Calculated properties

According to DFT-PBEsol, petedunnite (CaZnSi₂O₆) (C2/c) has a static ε_r of 9.9.
According to DFT-PBEsol, BaK2S2 (P-3m1) has a static ε_r of 10.2.
At the DFT-PBE level, low quartz (SiO₂) (at 1.5 gigapascals) shows a static ε_r of 4.7. In experiments on SiO2 (quartz, P3121) at ambient pressure, the static permittivity is 4.3 (static).
At the DFT-PBE level, antifluorite Rb2S (Fm-3m) (-2% biaxial strain in the (001) plane) shows a static ε_r of 6.2.
According to DFT-PBEsol, pyrite-type MgTe₂ (under biaxial strain of +3% in the (111) plane, other dimensions fixed) (remark: doubtful) has a static ε_r of 15.4.
At the DFT-PBEsol level, Ba2H3NO6 (P-62m) (+3.6% biaxial strain in the (0001) plane, other dimensions held) shows a static ε_r of 13.0.
According to DFT-PBEsol, c-BN (+3% equibiaxial strain in (111)) has a static ε_r of 7.3. Experiment gives unstrained BN (F-43m) a static permittivity of 7.1 (300 K, infrared reflectivity).
According to DFT-PBE, trigonal ordered Ga₀.₇₅Al₀.₂₅N (P3m1) (+1% uniaxial deformation along [0001]) has a static ε_r of 10.3.
At the DFT-PBE level, MgS (P3m1) (+1% biaxial strain in the (0001) plane) shows a static ε_r of 6.8. In the lab, unstrained MgS (rock salt, Fm-3m) shows a static permittivity of 11.
According to DFT-PBEsol, orthorhombic ordered Ge₀.₅Si₀.₅O₂ (Cmmm) (in the SnSiO₄ lattice) (remark: doubtful) has a static ε_r of 25.1.
According to DFT-PBE, Li4H3O3Br (P21/m) has a static ε_r of 4.9.
At the DFT-PBE level, cubic AlSb (F4̄3m) (uniaxially strained by -3% along [111], zero transverse strain) (remark: doubtful) shows a static ε_r of 13.1. Experiment gives unstrained AlSb (F-43m) a static permittivity of 12.04.
At the DFT-PBEsol level, zinc-blende CdS (at 8 gigapascals) (remark: doubtful) shows a static ε_r of 8.7. In experiments on CdS (P63mc) at ambient pressure, the static permittivity is 9.3.
According to DFT-PBE, rosiaite-type PbSb₂O₆ has a static ε_r of 17.5.
According to DFT-PBE, Ta2O5 (Pbam) has a static ε_r of 13.1. Experimentally, Ta2O5 (phase not stated) has a static permittivity of 24 (approximate value).
At the DFT-PBEsol level, orthorhombic ordered Sn₀.₅Ge₀.₅O₂ (Cmmm) (-1% equibiaxial strain in (001)) (remark: doubtful) shows a static ε_r of 13.5.
According to DFT-PBEsol, rhombohedral Li₂TaSbO₆ (R3) has a static ε_r of 23.3.
According to DFT-PBEsol, rhombohedral Al₂O₃ (R3m) has a static ε_r of 12.6. As measured, Al2O3 (phase not stated) has a static permittivity of 9.5 (ceramic, at 1 MHz).
At the DFT-PBEsol level, tetragonal K₂PtH₄ (I4/mmm) shows a static ε_r of 5.9.
At the DFT-PBE level, cubic ZnTe (F4̄3m) (+1% equibiaxial strain in (001)) (remark: doubtful) shows a static ε_r of 12.3. Measurements on unstrained ZnTe (cubic, F-43m) find a static permittivity of 10.4 (300 K).
At the DFT-PBE level, α-RbAlF₄ (P4/mbm) shows a static ε_r of 7.3.
At the DFT-PBE level, hexagonal TiO₂ (P6₂22) (+2% equibiaxial strain in (101̄0)) shows a static ε_r of 8.9. When unstrained TiO2 (rutile, P42/mnm) is measured, the static permittivity is 100 (ceramic).
At the DFT-PBE level, In2GaAl3N6 (P3m1) (at 2.5 GPa) (remark: doubtful) shows a static ε_r of 10.7.
At the DFT-PBEsol level, rhombohedral InGaZnO₄ (R3m) (+2.4% equibiaxial strain in (0001)) (remark: doubtful) shows a static ε_r of 11.9.
According to DFT-PBEsol, rhombohedral ordered Sc₀.₇₅In₀.₂₅N (R3̄m) has a static ε_r of 47.3.
According to DFT-PBEsol, hexagonal Al₂CO (P6̄m2) has a static ε_r of 14.9.
At the DFT-PBEsol level, cubic ordered Al₀.₇₅Ga₀.₂₅P (P4̄3m) (uniaxially strained by +1.5% along [001], zero transverse strain) shows a static ε_r of 11.2.
At the DFT-PBEsol level, trigonal LuCuNI (P3m1) (remark: doubtful) shows a static ε_r of 20.7.
According to r2SCAN+D4, GaP (R-3m) (+1% biaxial strain in the (11-20) plane) has a static ε_r of 12.3. Experiment gives unstrained GaP (zincblende, F-43m) a static permittivity of 11 (300 K).
At the DFT-PBE level, orthorhombic HfSiO₄ (Cmmm) shows a static ε_r of 24.9. As measured, HfSiO4 (amorphous) has a static permittivity of 11.
At the DFT-PBEsol level, orthorhombic BaI₂ (Pnma) shows a static ε_r of 11.8.
At the DFT-PBEsol level, CdZnS2 (P-4m2) (+1.5% biaxial strain in the (001) plane) shows a static ε_r of 9.7.